Simulation summary

compound, symmetry, case, expt., functional, volume [Å³ per atom]
In2PAs, P-4m2, +3% biaxial strain in the (001) plane, -, PET-OMAD-S (machine-learned potential), 27.4
SrBaZr2O6, "Fm-3m, cubic", -, -, GGA-PBE, 14.8
Mg2SeS, "P4/mmm, tetragonal", -, -, PET-OMat-S (machine-learned potential), 19.4
B2PN, P-4m2, -, -, PBE+D3, 8.7
CoZnO3, "R-3, rhombohedral", uniaxial [0001] strain of +0.5%, -, MACE-MPA-0 (machine-learned potential), 9.7
SnGeSi2O8, "Pmmm, orthorhombic", -, -, r²SCAN, 9.3
gallium monosulfide (GaS), "R3m, rhombohedral", uniaxial [0001] strain of +3.6%, unstrained GaS (P63/mmc): volume 21.57 Å³/atom (diffraction), PBEsol+D3(BJ), 21.1
Re2Se3Te, "P3m1, trigonal", -, -, DFT-LDA, 19.9
MoSn, "P213, cubic", -, -, PET-MAD-S 1.6 (machine-learned potential), 18.6
TaNbCN, P3m1, -2.4% biaxial strain in the (0001) plane, -, GGA-PBE, 13.3
Ni4InGe, "P-6m2, hexagonal", -, -, GGA-PBE, 13.1
CoFe3B4, "Pm, monoclinic", -3.6% isotropic strain within the (010) plane, -, GGA-PBE, 7.7